According to GGA-PBEsol, Ti4Al2CN in P-3m1 (on the lattice of Zr4Al2CN) has a mean nearest-neighbour (NN) spacing of 2.409 angstrom and an average nearest-neighbor distance at the 3-coordinate Ti site of 2.175 angstrom.
According to SCAN, monoclinic TaWCSi in C2/m ((001) plane strained biaxially by +2.4%) has a D(E) averaged from about 0.2 eV below to about 0.2 eV above EF of 0.362 states/eV per atom, a strain energy Es of 22.53 meV/atom and an average of the two in-plane principal stresses (tension taken as positive) of 11.47 GPa.
Measurements on unstrained MnSO4 (Cmcm) find a volume of 12.09 Å³/atom (diffraction). According to GGA-PBE, α-MnSO4 (+0.8% [010] uniaxial strain) has an atomic volume of 13 Å³ per atom.
According to DFT-LDA, tetragonal MnFeNi6 in P4/mmm has a ΔHf of 0.0 eV per atom.
At the GGA-PBEsol level, cubic Mg3GaN in Pm-3m shows a ΔHf of -0.4 eV per atom.
According to DFT-LDA, tetragonal Ba3ZrHf2O9 in P4/mmm (-3% [001] uniaxial strain) has an atomic volume of 14 Å³ per atom.
When AgGaS2 (I-42d) is measured, the volume is 21.15 Å³/atom (diffraction). According to GGA-PBEsol, orthorhombic AgGaS2 in Amm2 has an atomic volume of 19 Å³ per atom.
According to PET-OMAD-S+D3(BJ) (machine-learned potential), tetragonal ordered In0.2Ga0.8N in I-4m2 has a bulk modulus K of 176 GPa.
According to r²SCAN, a free-standing 2D crystal of ordered MgI0.5Br1.5 has an effective mass of electrons of 0.33 m₀.
At the r²SCAN level, BaPbHf2O6 in Amm2 shows a theoretical E_gap of 4.2 eV.
At the r²SCAN level, HfTi2VO8 in Pm shows a ΔHf of -3.2 eV per atom.
Experiment gives CoAl (Pm-3m) a Young's modulus of 300 GPa. According to DFT-LDA, beta-CoAl has a D(E) averaged from about 0.2 eV below to about 0.2 eV above EF of 0.382 states/eV per atom, an isotropic shear modulus μ (Hill approximation) of 125.5 GPa, a Young's modulus (Voigt–Reuss–Hill average) of 314.1 GPa, an elastic stiffness c11 of 326.3 GPa, an elastic stiffness c12 of 153.3 GPa and an elastic stiffness c44 of 161.0 GPa.